Simulation summary

1. WSnS2Se2 (P-3m1), on the lattice of VSnS2Se2: r2SCAN+rVV10 lowest optical phonon at the zone centre (negative if imaginary) 27.41 cm⁻¹
2. trigonal Se (P3121), -0.75% uniaxial strain along [1-100]: MACE-MPA-0+D3(BJ) (machine-learned potential) volume 28.6 Å³/atom; vs observed: unstrained Se (P3121): volume 26.10 Å³/atom (diffraction)
3. rhombohedral MgSn4Se5 (#166): DFT (PBEsol) elastic constant C33 82.55 GPa, elastic constant C44 43.94 GPa, Poisson's ratio (Hill average) 0.282, longitudinal speed of sound in a polycrystal 4.041 km/s, transverse speed of sound in a polycrystal 2.226 km/s, elastic Debye temperature 251.5 K
4. rhombohedral Au2In2CuSb (#160): hybrid DFT (HSE06) energy of formation -0.10 eV/atom